First-principles data

Crystal & Space group & Case & Functional & Result & experimental value \\
\hline
molybdenum diselenide (MoSe2) & - & 2D slab, uniaxial ΔL/L0 = +1% along the in-plane direction orthogonal to a shortest lattice vector & GGA-PBEsol & lowest optical phonon at the zone centre (negative if imaginary) 166.8 cm⁻¹ & - \\
SnMgO2 & P4mm, no. 99 & - & PBE+D3(BJ) & energy of formation -1.78 eV per atom & - \\
Y7GaN8 & P-6m2 & - & PET-OMAD-S (machine-learned potential) & lowest optical phonon at the zone centre (negative if imaginary) 69.45 cm⁻¹ & - \\
NbTaK2O6 & R3m, no. 160 & -4.5% biaxial strain parallel to (11-20) & LDA & energy relative to the unstrained cell 72.19 meV/atom; mean in-plane stress, positive in tension -21.36 GPa & - \\
L21 InCu2Lu & - & P = 10 GPa & GGA-PBE & density of states within about 0.2 eV of the Fermi level 0.320 states/eV per atom; mean Fermi velocity 7.034 10⁵ m/s & - \\
Zn2SSe & P3m1, no. 156 & -1% [11-20] uniaxial strain & GGA-PBE & mean transverse strain 0.278 % & - \\
GePbCSn & P3m1, no. 156 & - & GGA-PBEsol & volume 22.0 Å³ per atom & - \\
tetragonal strontium nickel molybdate & - & +1% [100] uniaxial strain & r²SCAN & lattice constant c 7.895 Å; density 5.794 g/cm³; mean distance to the nearest neighbour 2.070 Å; shortest distance from Sr to its first shell of neighbours 2.621 Å; longest distance from Sr to its first shell of neighbours 2.964 Å & unstrained Sr2NiMoO6 (I4/m): a = 5.54, c = 7.89 Å \\